Computed values

LiNbO3 (Pm-3m) by PBE => computed direct gap E<sub>g</sub>,dir 2.507 eV; vs experimental value: LiNbO3 (R3c): smallest direct gap 4.3 eV (single crystal, 298 K, direct transition)
Ga<sub>2</sub>AgLiS<sub>4</sub> (I-42m, No. 121) by rSCAN => computed direct gap E<sub>g</sub>,dir 1.947 eV
AlInSc<sub>3</sub>N<sub>5</sub> (I4mm, No. 107) by PBEsol => computed direct gap E<sub>g</sub>,dir 0.273 eV
ordered Ga<sub>0.5</sub>In<sub>0.5</sub>N (P3m1, No. 156) by revPBE => computed direct gap E<sub>g</sub>,dir 0.158 eV; vs experimental value: Ga0.5In0.5N (alloy, wurtzite, P63mc): band gap 1.75 eV (film, 295 K, optical absorption)
WSe2, sheet by vdW-DF2 => computed direct gap E<sub>g</sub>,dir 1.274 eV
pyrite-type CdSe2 (Pa-3) by HSEsol => computed direct gap E<sub>g</sub>,dir 1.627 eV
potassium hexafluoropalladate(IV) (K<sub>2</sub>PdF<sub>6</sub>) (Fm-3m, No. 225) by HSE06@PBE => computed direct gap E<sub>g</sub>,dir 4.415 eV
LiAg7O4 (C2/m) by PBE0@PBE => computed direct gap E<sub>g</sub>,dir 2.162 eV